According to DFT (PBEsol), NiCuAl in #8 has a density of states within about 0.2 eV of the Fermi energy of 0.502 states/eV per atom.
At the DFT-LDA level, NaYBi6 in #123 (4.5 GPa) shows a density of states within about 0.2 eV of the Fermi energy of 0.454 states/eV per atom.
At the DFT (PBE) level, NbTaCo6 in P4/mmm shows a density of states within about 0.2 eV of the Fermi energy of 1.057 states/eV per atom.
According to DFT (PBE), Fe2CoNi in #160 has a density of states within about 0.2 eV of the Fermi energy of 1.151 states/eV per atom, a mean magnitude of the group velocity on the Fermi surface of 2.324 10⁵ m/s, a spin polarization near the Fermi level of -67.96 % and a maximum local spin moment of 2.548 μB.
According to SCAN, NiAs-type AuSn has a density of states within about 0.2 eV of the Fermi energy of 0.306 states/eV per atom and a mean magnitude of the group velocity on the Fermi surface of 11.67 10⁵ m/s.
At the DFT (PBEsol) level, ordered Ag2Sb0.5As0.5 in #99 (uniaxially strained by +1.5% along [100]) shows a density of states within about 0.2 eV of the Fermi energy of 0.422 states/eV per atom.
At the DFT (PBEsol) level, Si5C3Ge2 in #8 (uniaxially strained by +3.6% along [001]) shows a density of states within about 0.2 eV of the Fermi energy of 0.232 states/eV per atom and a longitudinal stress in uniaxial tension (+) or compression (−) of 5.375 GPa.
At the r2SCAN meta-GGA level, SrCu2Sb2 in #129 (under biaxial strain of +1% in the (001) plane) shows a density of states within about 0.2 eV of the Fermi energy of 0.306 states/eV per atom, an E_strain of 1.176 meV per atom and an avg. in-plane stress (+ = tension) of 0.881 GPa.
According to DFT (PBE), TaMo in #65 has a density of states within about 0.2 eV of the Fermi energy of 0.712 states/eV per atom and a mean magnitude of the group velocity on the Fermi surface of 6.627 10⁵ m/s.
According to DFT-LDA, SnZnSe2 in P-6m2 (on the lattice of SnZnS2) has a density of states within about 0.2 eV of the Fermi energy of 0.311 states/eV per atom.
According to DFT (PBEsol), HfTa2C3 in #164 (uniaxially strained by -0.5% along [1-100]) has a density of states within about 0.2 eV of the Fermi energy of 0.275 states/eV per atom, an E_strain of 0.461 meV per atom and a longitudinal stress in uniaxial tension (+) or compression (−) of -2.524 GPa.
At the DFT-LDA level, ordered PbSiSe1.5Te1.5 in #8 shows a density of states within about 0.2 eV of the Fermi energy of 0.271 states/eV per atom.
At the rev-vdW-DF2 level, TiHfCN in R3m shows a density of states within about 0.2 eV of the Fermi energy of 0.309 states/eV per atom and a mean magnitude of the group velocity on the Fermi surface of 6.356 10⁵ m/s.
According to DFT (PBE), FeB (iron monoboride) in #62 has a density of states within about 0.2 eV of the Fermi energy of 0.749 states/eV per atom, a spin polarization near the Fermi level of -65.97 % and a maximum local spin moment of 1.276 μB. Experimentally, it has an ordered moment of 1.1 μB (for Fe, 4 K, magnetisation).
At the DFT (PBEsol) level, Bi3AlN4 in #215 shows a density of states within about 0.2 eV of the Fermi energy of 0.389 states/eV per atom.
At the PBE+SOC level, ordered Sn0.5Ge0.5 in #166 (uniaxially strained by +1.5% along [11-20]) shows a density of states within about 0.2 eV of the Fermi energy of 0.046 states/eV per atom.